Compound	Space group	System	Theory	Remark	Calculated band gap [eV]	lab value
AlGaInN3(001)	P21	9.8 Å slab	PBE0@PBE	-	3.48	-
Sn2Si3CGe4	Cm	-	DFT-HSE06	doubtful: the step to a band edge, which was taken from another method's bands, may not hold here	0.00	-
scotlandite (lead sulfite)	-	(010) surface plane, 5.3 Å slab	r²SCAN+rVV10	-	3.75	-
copper indium telluride	I-42d	-	DFT-PBEsol	-	0.00	band gap 0.95 eV